DFT results

double perovskite Sr2CuTeO6 by LAK → atomic volume 13 Å³ per atom; vs expt.: volume 12.49 Å³/atom (diffraction)
Nb2Re2S3Se5 [P3m1] by PBE+D3(BJ) → atomic volume 19 Å³ per atom
ordered Zr$_{0.5}$Ti$_{0.5}$O$_2$ [No. 164] by DFT (LDA) → atomic volume 13 Å³ per atom
InTe-II by DFT-PBEsol → atomic volume 29 Å³ per atom; vs expt.: volume 29.22 Å³/atom (diffraction)